According to r²SCAN, BePt₄S₅ (P4̄m2) has a formation energy of -0.7 eV/atom.
At the r²SCAN level, PbSbPS (R3m) shows a formation energy of -0.2 eV/atom.
According to r2SCAN+rVV10, Cs₄OCl₂ (Cmmm) has a formation energy of -1.8 eV/atom.
At the r²SCAN level, Zn₃WS₄ (P4̄3m) shows a formation energy of -0.4 eV/atom.
According to r²SCAN, LiCuTe (I-4c2) has a formation energy of -0.6 eV/atom.
At the r²SCAN level, ThCr2Si2-type BaRu₂As₂ shows a formation energy of -0.8 eV/atom.
According to HSE, Zn₂SiS₂ (Imm2) has a formation energy of -0.6 eV/atom.
At the r²SCAN level, ZnInSe₂ (P3m1) shows a formation energy of -0.7 eV/atom.
At the r²SCAN level, SnW2O8 (P2/c) shows a formation energy of -2.1 eV/atom.
At the r²SCAN level, ZrH₂S (R3m) (spin-restricted) shows a formation energy of -1.0 eV/atom.
According to r2SCAN+rVV10, NdOF (P-62m) has a formation energy of -4.0 eV/atom. Measurements on NdOF (R-3m) find a formation enthalpy of -1202 kJ/mol (powder, 298 K, oxide melt drop solution calorimetry).
At the r²SCAN level, BeBCN₃ (P6₃/m) shows a formation energy of -0.9 eV/atom.
At the r²SCAN level, Ca₂Fe₂N₃ (C2/m) shows a formation energy of -0.7 eV/atom.
At the r2SCAN+rVV10 level, Hg₄Cd₄PoTe₇ (F4̄3m) shows a formation energy of -0.3 eV/atom.
According to r²SCAN, Sr₃SnS₄ (I4̄3m) has a formation energy of -2.0 eV/atom.
At the r²SCAN level, Cu3Ga (P63/mmc) shows a formation energy of -0.1 eV/atom.